Calculations on Zr3HfO8 (R-3m) with MACE-MPA-0 (machine-learned potential) yield an E_f of -3.50 eV/atom.
With optB88-vdW, we obtain for gallium nitride (GaN) (P-6m2) (remark: without LO-TO splitting) a highest Γ-point phonon frequency of 707 1/cm. When GaN (F-43m) is measured, the highest zone-centre phonon is 552 cm⁻¹.